Simulation summary

When ZrVC₂ (No. 166) is calculated with GGA-PBEsol, the ρ_ab (phonon-limited, 300 K) is 43.27 μΩ-cm, the 300 K lattice-scattering resistivity along c is 27.72 μΩ-cm, the electron-phonon mass enhancement parameter λ is 0.657 and the electron mean free path λ (300 K) is 3.343 nm.
We ran GGA-PBEsol on OsSi (No. 198) (using the CoSi cell parameters) (remark: without LO-TO splitting) and found that its highest optical phonon frequency at Γ is 617 cm^-1.
When NbTaC₂ (No. 129) is calculated with r²SCAN (remark: without LO-TO splitting), the highest optical phonon frequency at Γ is 626 cm^-1.
When hexagonal WC is calculated with r²SCAN, the electrical resistivity at 300 K is 12.8 μΩ-cm. When it is measured, the resistivity is 19.157 μΩ cm (298 K).
When GaScAl2N4 (R-3m) is calculated with GGA-PBEsol, the mean atomic volume is 9.3 Å³/atom.
When AgNiSn2 (P-3m1) is calculated with GGA-PBEsol (remark: without LO-TO splitting), the highest optical phonon frequency at Γ is 217 cm^-1.
When TaNi₂ (No. 139) (+2% [110] uniaxial strain) is calculated with EAM (force field) (remark: doubtful: it relaxed to a cell whose proportions differ from the given one's by over 8%), the mean atomic volume is 12.8 Å³/atom. Experimentally, unstrained TaNi2 (I4/mmm) has a volume of 13.23 Å³/atom (diffraction).
When L12 ScAl₃ (No. 221) is calculated with GGA-PBEsol, the B_0 is 92 GPa. Experiment gives it a bulk modulus of 99 GPa (L1_2, 298 K).
When InBN₂ (No. 115) is calculated with GGA-PBE, the electron effective mass is 0.16 m_e.
We ran SevenNet-0 (machine-learned potential) on BN (F-43m) and found that its B_0 is 374 GPa. Measurements on it find a bulk modulus of 358 GPa (zincblende).
When marcasite-type OsP2 (Pnnm) is calculated with GGA-PBEsol, the computed E_g is 0.78 eV. In the lab, OsP2 (Pnnm) shows an optical gap of 1.2 eV (ceramic, 298 K, approximate, sintered sample, diffuse reflectance).
We ran r²SCAN on PdCuSn2 (P-3m1) (remark: without LO-TO splitting) and found that its highest optical phonon frequency at Γ is 215 cm^-1.